Calculated properties

1. hcp Ru [P6₃/mmc, #194]: GFN1-xTB (tight binding) bulk modulus 215 GPa [expt.: bulk modulus 320.8 GPa (hcp)]
2. InSc₂N₃ [I4/mmm, #139], on the lattice of YSc2N3: r2SCAN bulk modulus 154 GPa
3. Hg₆Se₅Te [P3m1, #156], on the lattice of Cd6Se5Te: SevenNet-0 (machine-learned potential) bulk modulus 46 GPa
4. Cd₂Sb₂Te₅ [P3̄m1, #164]: PET-OMat-S+D3(BJ) (machine-learned potential) bulk modulus 45 GPa
5. Tl₃Cl₂Br [P6̄m2, #187]: MACE-MPA-0 (machine-learned potential) bulk modulus 19 GPa
6. Mn₄CoNi₅ [P4/mmm, #123]: PET-OMat-S (machine-learned potential) (remark: doubtful: it relaxed to a cell whose proportions differ from the given one's by over 8%) bulk modulus 145 GPa
7. MgZnSe2 [R-3m]: PET-MAD-S 1.6 (machine-learned potential) bulk modulus 71 GPa
8. Ca₃CTe [Pm3̄m, #221]: PET-MAD-S 1.6 (machine-learned potential) bulk modulus 53 GPa
9. RhNiAl2 [P4/mmm]: PBE bulk modulus 175 GPa
10. cubic GeSe: PET-OMAD-S (machine-learned potential) bulk modulus 71 GPa [expt.: GeSe (Pnma): bulk modulus 37.9 GPa]
11. MgMn₂Te₃ [P3̄m1, #164]: SevenNet-l3i5 (machine-learned potential) bulk modulus 39 GPa
12. CoCu2In [P4mm]: PET-OMat-S (machine-learned potential) bulk modulus 121 GPa
13. L21 MnNi₂Si: PBE bulk modulus 181 GPa
14. PbCaHf2O6 [P4/mmm]: MACE-MPA-0 (machine-learned potential) bulk modulus 170 GPa
15. γ-Ag₃SI: PET-MAD-S 1.6 (machine-learned potential) bulk modulus 41 GPa
16. Pb3HgTe4 [R-3m]: GFN1-xTB (tight binding) bulk modulus 88 GPa